With PBEsol+D3(BJ), we obtain for NaH$_{2}$AlCO$_{5}$ [#74] (remark: doubtful: it includes the strain energy of another functional's geometry) a formation energy from the elements of -1.93 eV per atom. Measurements on it find a formation enthalpy of -1963 kJ/mol, or -2.035 eV/atom (powder, 298 K, HCl solution calorimetry).
With GGA-PBE, we obtain for Au2 Dy1 Fe6 Ga4 [#71] a formation energy from the elements of -0.20 eV per atom.